DFT results

| Crystal | Space group | Case | Functional | Remark | Result | observed |
|---|---|---|---|---|---|---|
| Sc2CdGa intermetallic | Fm-3m, #225 | - | r2SCAN meta-GGA | the magnetic order is undecided | net spin moment 0.07 μB/atom | - |
| LiSO3F | C2/m, #12 | - | rev-vdW-DF2 | - | formation energy per atom -1.85 eV atom⁻¹ | - |
| Cs2GeO3 | Cmcm | - | r²SCAN+U | - | cell volume per atom 22.3 Å^3/atom | Cs2GeO3 (P21/c): volume 22.51 Å³/atom (diffraction) |
| indium chloride (InCl) | Cmcm, #63 | - | HSE06 hybrid DFT | - | calculated bandgap energy 1.45 eV | - |
| Mn7O6F2 | Imm2 | - | r²SCAN+U | - | ρ 4.28 g/cc; E_compound − E_competing phases 92 meV/atom | - |
| rubidium gold hafnium telluride (RbAuHfTe3) | P21/m, #11 | - | r²SCAN+rVV10 | - | ρ 7.48 g/cc; atomization energy per atom 4.01 eV atom⁻¹ | - |
| 4H-BaCrO3 | P63/mmc | - | HSE06 hybrid DFT | - | calculated bandgap energy 0.39 eV | - |
| pyrochroite Mn(OH)2 | - | - | r²SCAN+rVV10 | - | ρ 3.41 g/cc; E_compound − E_competing phases 3 meV/atom; atomization energy per atom 4.18 eV atom⁻¹ | density 3.26 g/cm³ |
| PuMn2Ge2 | I4/mmm | - | r2SCAN meta-GGA | - | negative of the reaction energy for N2 uptake 2.65 eV per molecule; first-step N2 uptake by mass 4.2 % | - |
| PbCl2-type BaF2 | - | - | DFT (PBE) | - | calculated direct band gap 6.95 eV | BaF2 (fluorite, Fm-3m): smallest direct gap 11.0 eV (single crystal, Γ15-Γ1 interband transition, above exciton peak, reflection spectra) |
| barium lanthanum nickel oxide (Ba2LaNiO5) | Ima2, #46 | - | r2SCAN meta-GGA | - | net spin moment 0.00 μB/atom | - |
| Ta2O4TeI | Pm | - | r2SCAN meta-GGA | - | formation energy per atom -2.27 eV atom⁻¹ | - |
| CsCu2Br3 | Cmcm | - | r²SCAN+rVV10 | - | ρ 4.77 g/cc; E_compound − E_competing phases 37 meV/atom; atomization energy per atom 3.14 eV atom⁻¹ | - |
| AlHTe | Pmn21, #31 | - | a learned potential, which relaxed it where DFT didn't | - | volume after relaxation with a machine-learning potential only 24.30 Å^3/atom; energy of formation from structural optimisation using only a machine-learning force field -0.297 eV atom⁻¹; distance to the convex hull for the structure optimised solely with a machine-learnt potential 51 meV/atom | - |
| C15 ZrV2 | - | - | r2SCAN meta-GGA | - | maximum local magnetic moment 1.18 μ_B; magnetization 0.00 T; modulus of the electron spin polarization P(E_F) 0.0 %; energy of the lowest non-ferromagnetic order relative to the ferromagnetic state -35 meV per magnetic atom | - |
| LiBeBO3 | P-6c2 | - | r2SCAN meta-GGA | - | ρ 2.44 g/cc; E_compound − E_competing phases 69 meV/atom; atomization energy per atom 5.98 eV atom⁻¹ | - |
| strontium cobalt oxide (Sr2CoO4) | I4/mmm, #139 | - | r2SCAN meta-GGA | - | formation energy per atom -2.30 eV atom⁻¹ | - |
| rubidium lithium tantalum oxide (Rb2LiTaO4) | I-4, #82 | - | r²SCAN+rVV10 | - | calculated bandgap energy 4.79 eV | - |
| ZrAuGa intermetallic | F-43m, #216 | - | HSE06 hybrid DFT | - | calculated bandgap energy 0.91 eV | - |
| HfInB | P-3m1 | no spin | r2SCAN meta-GGA | - | formation energy per atom -0.58 eV atom⁻¹ | - |
| Ca2NiGe2 | C2/m | - | r2SCAN meta-GGA | - | calculated bandgap energy 0.00 eV | - |
| CuN2I | Pmn21, #31 | - | r2SCAN meta-GGA | - | cell volume per atom 25.8 Å^3/atom | - |
| As2SO4F4 | P-4, #81 | - | r²SCAN+rVV10 | - | formation energy per atom -1.75 eV atom⁻¹ | - |
| magnesium tantalum nitride (Mg2TaN3) | Cmc21, #36 | - | HSE06 hybrid DFT | - | calculated direct band gap 4.38 eV; ρ 5.71 g/cc; E_compound − E_competing phases 60 meV/atom | - |
| tantalum nickel boride (Ta2Ni6B7) | P-3, #147 | - | DFT (PBE) | - | cell volume per atom 9.3 Å^3/atom | - |
| BaZnGe2Se6 | P1, #1 | - | HSE06 hybrid DFT | - | calculated direct band gap 2.68 eV | - |
| AgMn(CO3)2 | P-1, #2 | - | r²SCAN+U | - | formation energy per atom -1.46 eV atom⁻¹ | - |
| HfIr intermetallic | Pnma, #62 | - | r2SCAN meta-GGA | - | cell volume per atom 17.9 Å^3/atom | - |
| ScGa | P4/mmm | - | the RPA on formation and cohesion (on PBEsol's orbitals) | - | formation energy in the random phase approximation -0.59 eV atom⁻¹; cohesive energy E_coh from ACFDT-RPA 3.73 eV atom⁻¹ | - |
| thallium chloride (TlCl) | Fm-3m, #225 | - | r2SCAN meta-GGA | - | ρ 5.98 g/cc; atomization energy per atom 2.86 eV atom⁻¹ | density 6.37 g/cm³ (NaCl structure); TlCl (Pm-3m): cohesive energy 508 kJ/mol (heats of formation) |
| Li3MoCl6 | R3m | - | r²SCAN+D4 | - | maximum local magnetic moment 1.80 μ_B; magnetization 0.00 T; energy of the lowest non-ferromagnetic order relative to the ferromagnetic state -140 meV per magnetic atom | - |
| HCl3O5 | P1, #1 | - | r²SCAN+D4 | - | ρ 1.95 g/cc | - |